Calculated properties

## CaCrO4 in I41/amd
DFT-r2SCAN results
electron band mass: 1.37 m₀

## L12 TiRh3
DFT-PBEsol results
V/N: 13.7 Å3/atom
lab value: volume = 13.96 Å³/atom (diffraction)

## perovskite CsCdF3, -1% biaxial strain in the (001) plane
DFT-PBEsol results
theoretical E_gap: 3.13 eV

## Al1 Ir1 Ti1 in I4mm
MACE-MPA-0 (machine-learned potential) results
V/N: 15.1 Å3/atom